DFT results

RbLi2SbBr6 (R-3), -1.6% biaxial strain in the (0001) plane by DFT-PBEsol (remark: without LO-TO splitting) -> highest phonon wavenumber at q = 0 (without LO–TO splitting) 279 cm-1
HfTa<sub>2</sub>Zr<sub>3</sub>N<sub>6</sub> (P-6m2, No. 187) by DFT-PBEsol (remark: without LO-TO splitting) -> highest phonon wavenumber at q = 0 (without LO–TO splitting) 658 cm-1
D019 MoIr<sub>3</sub>, +1.5% biaxial strain in the (0001) plane by DFT (r2SCAN) (remark: without LO-TO splitting) -> highest phonon wavenumber at q = 0 (without LO–TO splitting) 218 cm-1
InS (Fmm2, No. 42) by r2SCAN+D3(BJ) (remark: without LO-TO splitting) -> highest phonon wavenumber at q = 0 (without LO–TO splitting) 296 cm-1 [lab value: InS (Pnnm): highest zone-centre phonon = 317.6 cm⁻¹ (single crystal, 300 K, Raman scattering)]
HfZrInN (P-3m1, No. 164) by MACE-MPA-0 (machine-learned potential) (remark: without LO-TO splitting) -> highest phonon wavenumber at q = 0 (without LO–TO splitting) 451 cm-1
Zn<sub>2</sub>Si<sub>2</sub>P<sub>3</sub>Sb (C2, No. 5), on the lattice of Cd2Si2P3Sb by DFT (r2SCAN) (remark: without LO-TO splitting) -> highest phonon wavenumber at q = 0 (without LO–TO splitting) 414 cm-1
tetragonal CuLi$_{2}$RbSe$_{2}$ (I4mm) by DFT-PBEsol (remark: without LO-TO splitting) -> highest phonon wavenumber at q = 0 (without LO–TO splitting) 342 cm-1
InB4NAs4 (R3m) by DFT-PBEsol (remark: without LO-TO splitting) -> highest phonon wavenumber at q = 0 (without LO–TO splitting) 954 cm-1
Fr₂H₆K₃Rb (Cm) by DFT (r2SCAN) (remark: without LO-TO splitting) -> highest phonon wavenumber at q = 0 (without LO–TO splitting) 760 cm-1
MgSnSe2 (P-3m1) by DFT-PBEsol (remark: without LO-TO splitting) -> highest phonon wavenumber at q = 0 (without LO–TO splitting) 252 cm-1
Mg<sub>2</sub>Cd<sub>4</sub>Se<sub>5</sub>Te (P3m1, No. 156) by PET-OMat-S (machine-learned potential) (remark: without LO-TO splitting) -> highest phonon wavenumber at q = 0 (without LO–TO splitting) 281 cm-1
NaAlTe2 (P-4m2) by PET-MAD-S 1.6 (machine-learned potential) (remark: without LO-TO splitting) -> highest phonon wavenumber at q = 0 (without LO–TO splitting) 360 cm-1
LiCd<sub>2</sub>GaTe<sub>4</sub> (I-42m, No. 121), at 3 GPa by DFT (r2SCAN) (remark: without LO-TO splitting) -> highest phonon wavenumber at q = 0 (without LO–TO splitting) 358 cm-1
CsNaPdH<sub>2</sub> (I4mm, No. 107), -0.75% biaxial strain in the (001) plane by DFT (r2SCAN) (remark: without LO-TO splitting) -> highest phonon wavenumber at q = 0 (without LO–TO splitting) 1756 cm-1
Sr<sub>2</sub>Au<sub>2</sub>ZnSi<sub>5</sub> (Amm2, No. 38), +1% uniaxial strain along [100], other dimensions held by MACE-MPA-0 (machine-learned potential) (remark: without LO-TO splitting) -> highest phonon wavenumber at q = 0 (without LO–TO splitting) 320 cm-1
Hf<sub>2</sub>Si<sub>2</sub>SeS (P4mm, No. 99), on the lattice of Hf2Ge2SeS by DFT-PBEsol (remark: without LO-TO splitting) -> highest phonon wavenumber at q = 0 (without LO–TO splitting) 326 cm-1
TaF<sub>4</sub> (I4/mmm, No. 139) by rVV10 (remark: without LO-TO splitting) -> highest phonon wavenumber at q = 0 (without LO–TO splitting) 582 cm-1
Zn<sub>4</sub>S<sub>3</sub>Te (R3m, No. 160) by PET-OMAD-S (machine-learned potential) (remark: without LO-TO splitting) -> highest phonon wavenumber at q = 0 (without LO–TO splitting) 335 cm-1
InAl<sub>2</sub>As<sub>2</sub>Sb (Pm, No. 6) by SevenNet-0+D3(BJ) (machine-learned potential) (remark: without LO-TO splitting) -> highest phonon wavenumber at q = 0 (without LO–TO splitting) 320 cm-1
BeS (P-3m1, No. 164) by r2SCAN+D3(BJ) (remark: without LO-TO splitting) -> highest phonon wavenumber at q = 0 (without LO–TO splitting) 593 cm-1
Fe<sub>6</sub>PbSi (P4/mmm, No. 123) by DFT-PBEsol (remark: without LO-TO splitting) -> highest phonon wavenumber at q = 0 (without LO–TO splitting) 338 cm-1
Be<sub>2</sub>CdZn<sub>2</sub>S<sub>5</sub> (R3m, No. 160), at 16 GPa by DFT-PBEsol (remark: without LO-TO splitting) -> highest phonon wavenumber at q = 0 (without LO–TO splitting) 713 cm-1
A15 Cr<sub>3</sub>Si, -1% biaxial strain in the (111) plane by PET-OMAD-S (machine-learned potential) (remark: without LO-TO splitting) -> highest phonon wavenumber at q = 0 (without LO–TO splitting) 447 cm-1
ZnAlPSe (R3m) by DFT-PBEsol (remark: without LO-TO splitting) -> highest phonon wavenumber at q = 0 (without LO–TO splitting) 436 cm-1